HSE06+D3 predicts that C₁₆H₁₂O₂ in P2₁ has a D_calc of 1.333 g/cm^3, an avg. NN distance r_NN of 1.172 Å, an a-axis lattice constant of 8.872 Å, a b lattice parameter of 5.905 Å, a lattice parameter c of 11.30 Å and a conventional-cell β of 96.11 °.
DFT (PBEsol) gives Ga₂AlN₃ in F222 an energy relative to the C2221 ordering of 0.865 meV atom⁻¹.
HSE06 hybrid DFT predicts that Ta3VNi2 in Fmm2 has an average volume per atom of 14.7 Å^3/atom.
PET-OMat-S+D3(BJ) (machine-learned potential) gives Cs2NaVClF5 in I4mm a C11 of 64.15 GPa, a C12 of 4.44 GPa, a C13 of 17.11 GPa, a C33 of 71.15 GPa and a C44 of 5.87 GPa.
HSE06 hybrid DFT gives PdTa₂O₆ in P4̄2₁m a theoretical smallest direct gap of 1.688 eV.
SCAN+rVV10 predicts that In₅SbSe₉ in P31m has an enthalpy of formation of -0.55 eV/atom.
SevenNet-l3i5 (machine-learned potential) gives BaAgPbGa₂ in Imm2 a Hill-averaged shear modulus G_H of 12.74 GPa, a polycrystalline Young's modulus (Hill) of 34.82 GPa, a ν_H of 0.367, an isotropic aggregate V_P of 2.863 km s⁻¹, a transverse wave speed c_T in a polycrystalline solid of 1.313 km s⁻¹ and a Debye temperature Θ_D from the average sound velocity of 147.6 K.
r2SCAN meta-GGA predicts that Cd₇Se₃Te₄ in R3m (sheared by +1.2% between the [11̄00] and [0001] axes) has an E(ε) − E(0) of 0.186 meV atom⁻¹ and a stress in shear of 0.152 GPa.
DFT (PBEsol) gives B₅AlN₄P₂ in R3 a theoretical smallest direct gap of 2.416 eV.
r2SCAN meta-GGA gives ZrCrIr₆ in P4/mmm a D_calc of 18.24 g/cm^3, an avg. NN distance r_NN of 2.688 Å, an a-axis lattice constant of 5.523 Å, a lattice parameter c of 3.869 Å and an average distance from the Zr site to its 12 nearest neighbors of 2.794 Å.
HSE06+D3 predicts that Sb₄SSe₃Te₂ in R3m (ε_biax = -2% in the (0001) plane) has an out-of-plane strain normal to (0001) of 2.047 %.
r²SCAN-L gives Y3FeIn in Pm-3m (remark: doubtful: it includes the strain energy of another functional's geometry) an enthalpy of formation of -0.01 eV/atom.
TASK gives PbGeTeO₆ in P312 an electron effective mass of 0.48 m₀.
HSE06 hybrid DFT predicts that Fe2Pt3Pd2 in C2/m (spins up-up-down) has a magnetic moment of 0.41 μ_B/atom.
SOGGA predicts that Cu2Ge2PBi3 in C2 (on the lattice of Cu2Sn2PBi3) has a density of states N(E) averaged over approximately E_F ± 0.2 eV of 0.304 states/eV per atom.
WC gives Ga in Pa-3 an average volume per atom of 18.5 Å^3/atom. In experiments on Ga (Cmcm), the volume is 18.68 Å³/atom (257 K, diffraction).
HSE06 hybrid DFT gives Sc6SiTe4S in C2/m a density of states N(E) averaged over approximately E_F ± 0.4 eV of 0.393 states/eV per atom.
HSE06 hybrid DFT predicts that Ba₂CdSeO₆ in Fm3̄m has a ν_H of 0.281, an isotropic aggregate V_P of 5.606 km s⁻¹, a transverse wave speed c_T in a polycrystalline solid of 3.095 km s⁻¹ and a Debye temperature Θ_D from the average sound velocity of 430.1 K.
DFT-LDA predicts that P₂TeSeS in C2/m (remark: doubtful: it includes the strain energy of another functional's geometry) has an enthalpy of formation of 0.00 eV/atom.
PET-OMAD-S (machine-learned potential) predicts that Rb₂CuAuI₆ in I4/mmm has an enthalpy of formation of -0.79 eV/atom.
revM11 gives Be₂Cl₃I in Cm a theoretical electronic band gap of 10.62 eV.
SOGGA11 gives Chevrel-phase UMo₆S₈ a density of states N(E) averaged over approximately E_F ± 0.4 eV of 0.469 states/eV per atom, a spin polarization near E_F of 76.99 % and a largest local spin magnetic moment μ_spin of 2.076 μ_B.
r2SCAN meta-GGA predicts that ScAl₄N₅ in Immm (-3.6% (001) biaxial strain, out-of-plane dimension fixed) has an avg. NN distance r_NN of 1.978 Å, a shortest Al nearest-neighbour distance of 1.950 Å and a maximum distance from Al to its first-shell neighbors of 2.068 Å.
DFT-LDA gives Li₄YSc₃Te₈ in C2/m a theoretical smallest direct gap of 0.468 eV.